Computed values

compound, symmetry, system, experiment, method, remark, result
copper gallium diselenide, Cm, -, "CuGaSe2 (I-42d): volume 21.76 Å³/atom (293 K, diffraction)", PET-OMAD-S (machine-learned potential), -, cell volume per atom 21.7 Å³/atom
HfZrTi2Si8, Amm2, -, -, GGA-PBEsol, -, cell volume per atom 15.0 Å³/atom
wurtzite cadmium sulfide, P6_3mc, -, "band gap 2.42 eV (wurtzite, at Γ)", GW (G₀W₀@PBE), -, computed minimum direct band gap 2.106 eV
BiTiO3, R3m, -, -, GGA-PBEsol, -, cell volume per atom 12.1 Å³/atom
TaVN2, Imm2, in the unit cell of TaNbN2, -, r²SCAN, -, computed VBM–CBM gap 0.00 eV
LaBrCl2, Pm, -, -, revPBE, -, computed VBM–CBM gap 3.62 eV
ZrCoSi2, Pmn2_1, -, -, GGA-PBEsol, -, E_f -0.75 eV/atom
BaPb3, R-3m, under uniaxial strain of +2% in the [0001] direction, -, PBE+D3(BJ), -, cell volume per atom 34.5 Å³/atom
AlB5N5P, P3m1, -, -, LDA, doubtful: it includes the strain energy of another functional's geometry, E_f -0.73 eV/atom
Al2SbAs, P-4m2, -, -, PET-OMat-S (machine-learned potential), -, frequency of the lowest Γ-point optical mode (negative values denote imaginary frequencies) 78.00 cm⁻¹
Zr2NbCN2, P-3m1, -, -, GGA-PBE, -, out-of-plane (c-axis) ρλ product 11.81 10⁻¹⁶ Ω m²
Na5H7Se4O18, P-1, (010) in-plane biaxial strain of +2.4%, -, GGA-PBEsol, -, total energy per atom referenced to zero strain 1.682 meV per atom; mean in-plane normal stress in the tension-positive convention 1.180 GPa
In2Ga3As5, Imm2, -, "Ga0.6In0.4As (alloy, F-43m): band gap 0.9 eV (polycrystal, direct, n-type, extrapolated to 0 K, optical absorption)", HSE06+D3(BJ), -, computed VBM–CBM gap 0.84 eV
Nb4C3N, Pm-3m, -, -, r²SCAN, -, E_f -0.80 eV/atom
Na5CoSO2, P4/mmm, -, -, GGA-PBE, -, frequency of the lowest Γ-point optical mode (negative values denote imaginary frequencies) 77.95 cm⁻¹
SiSn, Pmm2, -, -, GGA-PBEsol, -, bulk modulus B 60 GPa